DFT results

optB88-vdW run on Li2ZnSnS4 (I-42m) (remark: doubtful) finished: hole mass (harmonic mean over directions) = 0.613 m_e
HSE06@PBE run on BN, sheet finished: ionization energy = 6.62 eV
PBEsol run on CsCl-type nickel monoaluminide finished: density of states within about 0.2 eV of the Fermi level = 0.413 states/eV per atom, mean Fermi velocity = 7.030 10⁵ m/s, shear modulus (Hill average) = 78.39 GPa, Young's modulus (Hill average) = 204.6 GPa, elastic constant C11 = 223.8 GPa, elastic constant C12 = 150.2 GPa; vs experiment: shear modulus = 71.5 GPa (polycrystal, 295 K), Young's modulus = 206 GPa (B2), C11 = 212 GPa, C12 = 143.2 GPa (B2)
PW91 run on zirconium diselenide (ZrSe2) (P21/c, monoclinic) (remark: doubtful: it includes the strain energy of another functional's geometry) finished: energy relative to the P42/nmc structure = -161.8 meV/atom
PBEsol run on C2HfSi (P63mc, hexagonal) finished: energy of formation = -0.05 eV/atom
r²SCAN run on SSc2Se2, freestanding sheet finished: ionization energy = 6.77 eV
PBEsol run on ordered Ga0.5Al0.5N (Pmn21, orthorhombic) finished: lowest optical phonon at the zone centre (negative if imaginary) = 156.5 cm⁻¹, mean electronic relative permittivity = 5.130, long-wavelength refractive index (mean over directions) = 2.265; vs experiment: Ga0.5Al0.5N (alloy, P63mc): electronic permittivity = 4.4 (film, in the basal plane, infrared ellipsometry)
GLLB-SC run on Ba2O6SnTi (P4mm, tetragonal) finished: mean electron mass = 0.54 m_e
PBE run on TaSi3C4 (P3m1) finished: energy of formation = -0.13 eV/atom
LDA run on BiF4Li (R-3m, rhombohedral) finished: volume = 12.8 Å³/atom; vs experiment: BiF4Li (I41/a): volume = 13.25 Å³/atom (diffraction)
PBE run on wurtzite cadmium sulfide (P63mc, hexagonal) finished: lowest optical phonon at the zone centre (negative if imaginary) = 43.65 cm⁻¹
PBE+D3 run on Heusler AuCuZn2 (Fm-3m, cubic) (remark: without LO-TO splitting) finished: top optical phonon = 163 cm-1
MS2 run on Bi2SnTe4, freestanding sheet, on the lattice of GeBi2Te4 finished: electron affinity = 4.05 eV
r²SCAN run on AuSbSeTe (R3m, rhombohedral) finished: energy of formation = -0.05 eV/atom
HSE06@PBE run on Al5P4As (I-4), -1.2% uniaxial strain along [001] finished: computed band gap = 2.15 eV
r²SCAN run on tetragonal tungsten trioxide (P4/nmm, tetragonal) (remark: without LO-TO splitting) finished: top optical phonon = 1056 cm-1